Formula	Symmetry	Functional	Remark	Magnetic moment [μB per atom]	experiment
rhombohedral CsRuBr6	#166	r2SCAN+rVV10	-	0.0	-
CoMnFe4O8	C2/m	r2SCAN+U	-	0.6	Co0.5Mn0.5Fe2O4 (Fd-3m): saturation moment per atom 0.53 μB (nanostructure, 4.2 K, VSM to 12 T)
orthorhombic V2MnCoB4	#25	DFT (r2SCAN)	-	0.0	-
CsRbMoO4	Pnma	hybrid DFT (HSE06)	-	0.0	-
rhombohedral V3AsCl3	#166	r2SCAN+rVV10	-	0.0	-
CdGaSiN3	Cc	HSEsol	-	0.0	-
cubic CuSb2	#205	DFT (r2SCAN)	-	0.0	-
monoclinic Rb2Hg2PdCl8	#12	HSEsol	-	0.0	-
orthorhombic LiCrMoO4	#20	r2SCAN+U	-	0.0	-
tetragonal NaLuF4	#141	DFT (r2SCAN)	-	0.0	-
rhombohedral NdFeO3	#167	DFT (r2SCAN)	4f moments left out	0.0	-
rhombohedral EuZr(BO3)2	#148	DFT (r2SCAN)	the magnetic order is undecided	0.7	-
triclinic SrNiCo2O6	#2	r2SCAN+U	-	0.0	-
orthorhombic Ti2Be2Al	#65	DFT (r2SCAN)	-	0.0	-
hexagonal MnPdAl	#194	DFT (r2SCAN)	-	1.3	-
monoclinic Pb2Cl3F	#9	hybrid DFT (HSE06)	-	0.0	-
TiMo2Mn4Al	R-3m	DFT (r2SCAN)	-	0.0	-
monoclinic Na5Rh2OsO8	#12	DFT (r2SCAN)	-	0.0	-
trigonal LaPd2O6	#162	DFT (r2SCAN)	-	0.1	-
cubic LiLaAu2	#225	DFT (r2SCAN)	-	0.0	-
rhombohedral CaGd2B6C3	#166	DFT (r2SCAN)	-	0.0	-
tetragonal K2PdI6	#139	r2SCAN+rVV10	-	0.0	-
tetragonal KZnInAs2	#119	HSEsol	-	0.0	-
triclinic Gd4Th3O12	#2	DFT (r2SCAN)	-	0.0	-
cubic TlAgSe	#216	r2SCAN+rVV10	-	0.0	-
TeS5	C2	r2SCAN+rVV10	-	0.0	-
Ca2FeP2	Ibam	DFT (r2SCAN)	-	0.0	-
trigonal ZrMoTe2S2	#156	DFT (r2SCAN)	-	0.0	-
tetragonal Ba2Nb3O9	#123	DFT (r2SCAN)	the magnetic order is undecided	0.0	-
orthorhombic LiScFe2Ge2	#31	DFT (r2SCAN)	-	0.0	-
W2Os	I4/mcm	DFT-PBE	-	0.0	-
LiInO2	I41/amd	DFT (r2SCAN)	-	0.0	-